According to PET-OMat-S (machine-learned potential), Ta2GeSi3(010) (Amm2) (4.6 Å slab) has a surface formation energy of 1.6 J/m2.
According to HSEsol, Mn substituting for Pb in antiperovskite Ca3PbO (Pm-3m) (1 in 8) (remark: doubtful) has a net spin magnetisation per cell of 5 μ_B.
According to SevenNet-0 (machine-learned potential), As incorporated on the Se sublattice in Ag2Se (P2_12_12_1) (on 1 of 8 sublattice sites) has a substitution energy of 0.5 eV.
At the rSCAN level, Pb incorporated on the Bi sublattice in Bi2Si3O9 (P6_3/m) (on 1 of 4 sublattice sites) (remark: doubtful) shows a net spin magnetisation per cell of 1 μ_B.
According to PBE+D3(BJ), a sheet of Hf3TaSe8 (C2/m) (1 layer) has an electron work function of 5.0 eV.
According to PBEsol, InGa2As2Sb (Cm) ((001) biaxial strain ε_∥ = -1%, ordered-cell indexing) has a lattice parameter a of 7.308 angstrom, a length of lattice vector b of 12.54 angstrom and a cell length c of 4.149 angstrom.
At the MS2 level, a neutral vacant P site (site 3 of 5) in Ga6P5As (P3m1) (36 atoms/cell) (remark: doubtful) shows a net spin magnetisation per cell of 0.500 μ_B and a largest atomic spin magnetic moment of 0.046 μ_B.
At the LDA (VWN) level, the (100) surface of Lu2Pd2In (P4/mbm) (7.5 Å film) (remark: doubtful) shows a D(E) averaged from about 0.2 eV below to about 0.2 eV above E_F of 0.621 states/eV per atom.
At the PBE level, Nb incorporated on the Mo sublattice (next to 3 Se and 3 Te) in MoSeTe (P-6m2) (dopant: Nb, 8.33%) (remark: doubtful) shows a net spin magnetisation per cell of 0.212 μ_B and a largest atomic spin magnetic moment of 0.055 μ_B.
At the r²SCAN level, SrCo2As2(101) (I4/mmm) (3.7 Å slab) shows a magnetization M of 0.5 Bohr magnetons per atom.
At the PBE level, HfZrO4(100) (Cmmm) (13.8 Å slab) shows a surface formation energy of 0.9 J/m2.
According to PET-OMat-S (machine-learned potential), NiAs2 (Fm-3m) has a softest optical mode frequency at q = 0 (negative if unstable) of 153.7 1/cm.
At the LDA level, KYAl8(010) (C2/m) (4.3 Å slab) shows a surface formation energy of 1.0 J/m2.
At the PW91 level, the (110) surface of zircon-type ScPO4 (I41/amd) (9.4 Å film) shows an E_vac − E_CBM of 3.8 eV.
According to PBE, a neutral Zr interstitial in HfZr3O8 (P-42m) (24-atom cell, from the pure elements) (remark: doubtful: it includes the strain energy of another functional's geometry) has a defect formation enthalpy ΔH_f of 4.0 eV.
According to r2SCAN+D4, MgO(100) (P4_2/mnm) (5.6 Å slab) has an E_vac − E_CBM of 1.6 eV. As measured, MgO (Fm-3m) has an electron affinity of 1.2 eV.
According to PBEsol, HfTi3 (Imm2) has a mean nearest-neighbour (NN) distance of titanium for a coordination number of 12 of 2.937 angstrom.
At the r²SCAN level, a neutral native P interstitial in Hf3Si3P8 (Imm2) (vs. pure elements, 28 atoms/cell) (remark: doubtful: it includes the strain energy of another functional's geometry) shows a defect formation enthalpy ΔH_f of 1.7 eV.
According to r2SCAN+rVV10, an ultrathin sheet of TiSn2S3Se3 (R3) (thickness of 2 layers) (remark: doubtful) has an E_vac − E_CBM of 6.1 eV.
At the PBE level, the (110) surface of AgPS3 (C2/m) (17.0 Å film) shows a surface formation energy of 0.0 J/m2.
According to PBE+D3, Bi incorporated on the Se sublattice (site 3 of 3) in SnGeSSe3 (P3m1) (on 1 of 12 sublattice sites) (remark: doubtful: this method may have relaxed the cell to another structure than the given one) has a substitution energy of 0.0 eV.
At the vdW-DF-cx level, TiZrO4(100) (P-42_1m) (7.2 Å slab) shows a calculated direct band gap of 2.511 eV. In the lab, bulk TiZrO4 (alloy, Pbcn) shows a band gap of 3.65 eV (diffuse reflectance at room temperature).
At the PBE level, A15 V3Ge (Pm-3n) (remark: doubtful) shows a D(E) averaged from about 0.4 eV below to about 0.4 eV above E_F of 1.145 states/eV per atom.
At the PBEsol level, SiGe2N4 (I-42d) shows a mean high-frequency relative permittivity of 5.411.